First-principles data

LDA predicts that AlB2-type MoB2 (using the TaB2 cell parameters) has a density of states N(E) averaged over approximately E_F ± 0.2 eV of 0.505 states/eV per atom and an avg. Fermi velocity v_F of 6.370 10⁵ m/s.
PBEsol gives In3As2Sb (Cm) (Cm order with 44% unlike pairs) a V/N of 30.3 Å^3/atom.
PBEsol predicts that MnNiF4 (Cmmm) (+2% (001) biaxial strain) has an electron effective mass m* of 2.41 m_e.
PET-OMAD-S (machine-learned potential) gives Zr2InS3 (P-3m1) (+0.8% biaxial strain in the (10-10) plane) a V/N of 20.5 Å^3/atom.
PBE+U predicts that Mg3NiP2O9 (C2/m) has a largest local spin magnetic moment μ_spin of 1.830 μ_B.
PBE gives CaAgGe (P-62m) ((0001) biaxial strain, ε_∥ = +1.5%, ε_⊥ = 0) a density of states N(E) averaged over approximately E_F ± 0.2 eV of 0.604 states/eV per atom, a total energy per atom referenced to zero strain of 3.779 meV atom⁻¹ and an average in-plane normal stress (+ tensile, − compressive) of 1.778 GPa.
WC gives cubic GeTe a theoretical energy gap of 0.25 eV. As measured, GeTe (amorphous) has an optical gap of 0.7 eV (amorphous).
PBEsol predicts that a sheet of Bi2S3 (on the lattice of Bi2Se3) has an average nearest-neighbour interatomic distance of 2.789 angstrom, a geometric thickness (center to center of the outermost atoms) of 6.360 angstrom and an avg. 1NN shell distance (S site) of 2.860 angstrom.
MACE-MPA-0 (machine-learned potential) gives CdZn5S3Se3 (P3m1) ([1-100], [11-20] shear strain component = +1.5%) a total energy per atom referenced to zero strain of 0.475 meV atom⁻¹ and a tangential stress of 0.442 GPa.
HSE03 predicts that Eu3In2O5F2 (I4/mmm) (using the Ba3In2O5F2 cell parameters) has a largest local spin magnetic moment μ_spin of 6.930 μ_B.
PBEsol predicts that FeSeS (Pmn21) ((100) biaxial strain, ε_∥ = +2.4%, ε_⊥ = 0) has a total energy per atom referenced to zero strain of 17.72 meV atom⁻¹ and an average in-plane normal stress (+ tensile, − compressive) of 7.911 GPa.
PBEsol gives Os2Si3 (P-4c2) a V/N of 14.0 Å^3/atom. Measurements on it find a volume of 13.75 Å³/atom (diffraction).
r2SCAN+D3(BJ) predicts that NbW2MoSe8 (Pmm2) (remark: doubtful: the average over energy may be far from the value at the Fermi level itself, and can even change the other way) has a density of states N(E) averaged over approximately E_F ± 0.4 eV of 0.234 states/eV per atom.
PBEsol predicts that FeNbS4 (P-6m2) (remark: doubtful: it includes the strain energy of another functional's geometry) has a formation energy of -0.71 eV per atom.
r²SCAN gives an isolated sheet of MoTe2 (under an in-plane biaxial strain of +3.6%) (remark: without LO-TO splitting) a maximum zone-center phonon frequency (no LO-TO splitting) of 284 1/cm.
r2SCAN+rVV10 predicts that ReW3Se4Te4 (P3m1) has a formation energy of -0.22 eV per atom.